rubidium gallium chromium fluoride RbGaCrF₄ [Cm, monoclinic]
functional: r2SCAN+U
crystal density: 3.59 g/cm³
E_compound − E_competing phases: 230 meV per atom

chalcopyrite CuGaSe2 [I-42d]
functional: hybrid DFT (HSE06)
calculated direct band gap: 1.41 eV
lab value: band gap = 1.68 eV (bulk)

Ba₂Mo₅O₈N [P4/mmm, tetragonal]
functional: DFT (r2SCAN)
E_form: -2.11 eV per atom

barium strontium tungsten oxide Ba₂SrWO₆ [P2₁, monoclinic]
functional: DFT (r2SCAN)
volume: 16.3 Å^3/atom

SrSiN2 [Ima2]
functional: a learned potential, on a structure that the potential relaxed and DFT didn't
V_MLIP (MLIP-relaxed geometry, not DFT-relaxed): 13.11 Å^3/atom
ΔEf with both energy and relaxation from an ML potential instead of DFT: -1.241 eV per atom
MLIP energy above competing phases (MLIP-relaxed structure, no DFT relaxation): 103 meV per atom
lab value: SrSiN2 (P21/c): volume = 13.81 Å³/atom (diffraction)

sodium lithium chromium oxide NaLi₃CrO₅ [P1̄, triclinic]
functional: DD-r2SCANH
calculated band gap: 3.51 eV

calcium silver phosphide CaAgP [P6̄2m, hexagonal]
functional: hybrid DFT (HSE06)
calculated band gap: 0.18 eV

Ba₃BAs₃ [P6₃/m, hexagonal]
functional: r2SCAN+rVV10
E_form: -0.93 eV per atom